Simulation summary

Task: estimate the r²SCAN+D3(BJ) result for S2As2O9 in P21/c (at 0.5 GPa).
Answer: softest optical mode frequency at q = 0 (negative if unstable) 26.68 1/cm

Q: What does PET-MAD-S 1.6 (machine-learned potential) give for stannite-type CZGS (sheared by +3% between the [001] and [100] axes)?
A: The E(ε) − E(0) is 2.141 meV/atom and the shear stress is 1.317 GPa.

Q: What does DFT-r2SCAN give for Ag2Au6Mn in C2/m, no. 12?
A: The DOS within ~0.2 eV of EF is 0.271 states/eV per atom, the spin polarisation in the vicinity of the Fermi level is 3.64 % and the largest on-site spin moment is 4.408 μ_B.

When unstrained SO2 (Aea2) is measured, the volume is 18.45 Å³/atom (143 K, diffraction).
Q: What does rev-vdW-DF2 give for sulfur(IV) oxide (SO2) in Aea2, no. 41 (under uniaxial strain of -0.8% in the [100] direction) (remark: doubtful: two programs disagree under rev-vdW-DF2)?
A: The cell volume per atom is 17 Å³ per atom.

Q: What does DFT-HSE06 give for PbSnSr2O6 in C2/m, no. 12?
A: The calculated bandgap is 2.1 eV.

Q: What does DFT-PBEsol give for CsNaBr2 in P4/nmm (+0.75% biaxial strain in the (001) plane)?
A: The electron band mass is 0.35 m0.

Q: What does DFT-r2SCAN give for RhIr3La2Ge4 in P-4m2, no. 115 (20 GPa) (remark: doubtful)?
A: The n(589 nm) is 2.937.

Q: What does DFT-PBEsol give for CeCoNiAs2 in P4/nmm?
A: The ΔEf is -0.9 eV per atom.